First-principles data

AFQMC on cohesion (against r2SCAN) predicts that Ba1 Li2 Se2 (space group I4/mmm, tetragonal) has a correction by AFQMC to the cohesive energy of 0.05 eV per atom.
DFT-r2SCAN predicts that As2 Ca2 O1 Sr2 (space group I4/mmm, tetragonal) has a density of 4.07 g/cm³, an energy above competing phases of -78 meV/atom and a cohesive energy of 4.32 eV/atom.
HSE06 with independent particles, at 165 nm predicts that perovskite KMgF3 (wavelength: 165) has a refractive index at 165 nm, if that lies below the direct gap, on HSE06's bands of 1.48 and a birefringence at 165 nm, if that lies below the direct gap, on HSE06's bands of 0.000.
a learned potential, at 300 K with vibrations, on a structure that the potential relaxed and DFT didn't predicts that Co1 Li4 Ni3 O16 P4 (space group Pm, monoclinic) has a volume at 300 K with vibrations by a learned potential of 9.89 Å³ per atom.
DFT-r2SCAN gives Na4 O3 Sn1 (space group Cc, monoclinic) a shear modulus of 24 GPa and a Young's modulus of 60 GPa.
r2SCAN+rVV10 gives Sn3 Sr1 Te4 (space group R-3m, rhombohedral) a formation energy of -0.7 eV per atom.
Experimentally, Mn1 O3 Se1 (Pnma) has an ordered moment of 4.64 μB (for Mn, 2.6 K, neutron powder diffraction). r2SCAN+U gives Mn1 O3 Se1 (space group Pnma, orthorhombic) a largest atomic moment of 4.27 μB, a magnetisation of 0.00 T and a lead of parallel spins over the best other order of -14 meV per magnetic atom.
DFT-r2SCAN predicts that a Ti1 W7(113) slab (space group P4/mmm, tetragonal) has a surface energy of 3.7 J/m².
DFT-r2SCAN predicts that Ag1 Ba2 In1 O4 (space group P4/mmm, tetragonal) has a volume of 19 Å³ per atom.
AFQMC on cohesion (against r2SCAN) gives Na2O (space group Fm-3m) a correction by AFQMC to the cohesive energy of 0.04 eV per atom.
DFT-HSE06 gives Cr1 La1 O6 Te1 (space group P-31c, trigonal) a net magnetic moment of 0.0 μB per atom.
DFT-r2SCAN predicts that antifluorite Rb2Se has a net magnetic moment of 0.0 μB per atom.
diffusion Monte Carlo on cohesion (with LDA's fixed nodes, against r2SCAN) gives H1 N2 P1 (space group P2_12_12_1, orthorhombic) a correction by diffusion Monte Carlo to the cohesive energy of 0.02 eV per atom.
DFT-r2SCAN gives In1 Ru3 V2 (space group P-3m1, trigonal) a net magnetic moment of 0.2 μB per atom.
As measured, As1 Cu3 S4 (Pmn21) has a volume of 18.27 Å³/atom (diffraction). DFT-r2SCAN predicts that As1 Cu3 S4 (space group P-43m, cubic) has a volume of 18 Å³ per atom.
DFT-r2SCAN gives Ga1 Ge1 Nb1 (space group Cmcm, orthorhombic) a density of 7.99 g/cm³, an energy above competing phases of 12 meV/atom, a cohesive energy of 4.73 eV/atom and a states at Fermi level of 0.24 per eV per atom.